[DFT-PBE] 3C-SiC: mean atomic volume = 11 A^3/atom [experimental value: volume 10.35 Å³/atom (diffraction)]
[PET-OMat-S (machine-learned potential)] SrTaTe3 (strontium tantalum telluride) (P6_3/mmc): mean atomic volume = 32 A^3/atom